Simulation summary

Task: estimate the WC result for Co3Ag [P-6m2] (on the lattice of Co3Pd).
Answer: theoretical band gap 0.00 eV

Q: What does DFT-PBEsol give for a 2D sheet of MoTe2 (+3% biaxial strain in its plane)?
A: The energy relative to the unstrained cell is 22.68 meV/atom and the mean in-plane stress, positive in tension is 3.279 N/m.

Q: What does DFT-PBEsol give for RuCo [P3m1]?
A: The energy of formation is 0.13 eV/atom.

Q: What does DFT-PBEsol give for Ga5AlN6 [R3]?
A: The transverse speed of sound in a polycrystal is 4.379 km/s and the elastic Debye temperature is 647.3 K.

Q: What does DFT-r2SCAN give for ZrNbC2 [R-3m]?
A: The volume is 12.1 Å³/atom.

Task: estimate the DFT (LDA) result for VZn2Al [P4/mmm] (-1% biaxial strain in the (100) plane).
Answer: lowest optical phonon at the zone centre (negative if imaginary) 171.8 cm⁻¹

Task: estimate the DFT-PBE result for GeSi2N4 [Pm] (+0.5% uniaxial strain along [100]).
Answer: longest distance from N to its first shell of neighbours 1.865 Å and mean transverse strain -0.138 %

Task: estimate the DFT-PBEsol result for Sr3HfZrO7 [I4mm].
Answer: mean electron mass 0.52 m_e

Task: estimate the DFT-r2SCAN result for Ti2TaNbRu4 [P4/mmm].
Answer: theoretical band gap 0.00 eV

Q: What does PET-OMat-S (machine-learned potential) give for YScInN3 [P3m1] (+2.4% shear strain between [11-20] and [0001])?
A: The energy relative to the unstrained cell is 1.781 meV/atom and the shear stress is 1.818 GPa.

Task: estimate the DFT (LDA) result for Ni3Sn2Bi2 [C2/m] (-0.75% biaxial strain in the (001) plane).
Answer: density of states within about 0.2 eV of the Fermi level 0.452 states/eV per atom, energy relative to the unstrained cell 0.925 meV/atom and mean in-plane stress, positive in tension -1.175 GPa

Q: What does rSCAN give for rhombohedral BaTiO3 [R3m] (-1.5% uniaxial strain along [0001])?
A: The theoretical band gap is 2.73 eV.
When BaTiO3 (P4mm) is measured, the band gap is 3.3 eV (n-type).

Task: estimate the DFT-PBE result for Ru6BSi2 [P-62m].
Answer: energy of formation -0.26 eV/atom

Task: estimate the DFT-PBE result for Sr2PbTiO6 [I4/m].
Answer: theoretical band gap 1.60 eV

Task: estimate the DFT-PBE result for Ta2Se5 [Cmmm].
Answer: volume 28.7 Å³/atom

Q: What does PBE+D3(BJ) give for InGaAlP3 [Cm]?
A: The hole mass (harmonic mean over directions) is 0.249 m_e.

Q: What does revPBE give for ordered In0.5Al0.5N [R3m] (at 3 GPa)?
A: The volume is 13.2 Å³/atom.

Task: estimate the PBE0@PBE result for SnSSe [R3m] (-0.8% uniaxial strain along [1-100]).
Answer: theoretical band gap 1.76 eV
Experimentally, SnSSe (alloy, P-3m1) has a band gap of 1.59 eV (nanostructure, diffuse reflectance).

Task: estimate the DFT-r2SCAN result for Rh3PtNi2Al6 [P4mm] (-0.75% biaxial strain in the (001) plane).
Answer: density of states within about 0.4 eV of the Fermi level 0.361 states/eV per atom, energy relative to the unstrained cell 0.620 meV/atom and mean in-plane stress, positive in tension -0.854 GPa

Task: estimate the DFT-r2SCAN result for FeGa2Te4 [P-42m] (remark: not the ground state).
Answer: theoretical band gap 0.00 eV

Q: What does DFT-PBE give for InGa2NAs2 [P3m1]?
A: The lowest optical phonon at the zone centre (negative if imaginary) is 40.71 cm⁻¹.

Task: estimate the DFT-PBEsol result for Li8S [Immm].
Answer: energy of formation -0.34 eV/atom

Q: What does SCAN give for InSbTe3 [C2/m] (remark: doubtful: it includes the strain energy of another functional's geometry)?
A: The energy relative to the P-1 order is -0.589 meV/atom.

Task: estimate the PET-OMat-S (machine-learned potential) result for VRuSi [P31m] (remark: doubtful).
Answer: energy of formation -0.49 eV/atom

Task: estimate the DFT-PBEsol result for CuFe [R-3m].
Answer: volume 11.2 Å³/atom

Task: estimate the SCAN result for NaCl-type YSe.
Answer: energy of formation -1.99 eV/atom

Task: estimate the DFT-r2SCAN result for LaTaO4 [P2/c] (-0.5% uniaxial strain along [001]).
Answer: volume 13.8 Å³/atom
Measurements on unstrained LaTaO4 (Cmc21) find a volume of 13.63 Å³/atom (diffraction).

Q: What does DFT-r2SCAN give for ThHg2 [P63/mmc] (-1.2% biaxial strain in the (10-10) plane)?
A: The volume is 25.6 Å³/atom.
As measured, unstrained ThHg2 (P63/mmc) has a volume of 24.96 Å³/atom (diffraction).

Task: estimate the MACE-MPA-0+D3(BJ) (machine-learned potential) result for W2SSe2Te [Cm].
Answer: lowest optical phonon at the zone centre (negative if imaginary) 89.16 cm⁻¹

Task: estimate the DFT (LDA) result for GaSb [I-4m2] (-0.75% uniaxial strain along [110]).
Answer: theoretical band gap 0.00 eV
In the lab, unstrained GaSb (zincblende, F-43m) shows a band gap of 0.67 eV (300 K).

Task: estimate the SCAN result for MgMnSe2 [P-3m1] (remark: not the ground state).
Answer: hole mass (harmonic mean over directions) 0.403 m_e and largest spin moment on one atom 4.447 μB

Task: estimate the DFT-PBEsol result for TlAlTe2 [I4/mcm].
Answer: elastic Debye temperature 168.6 K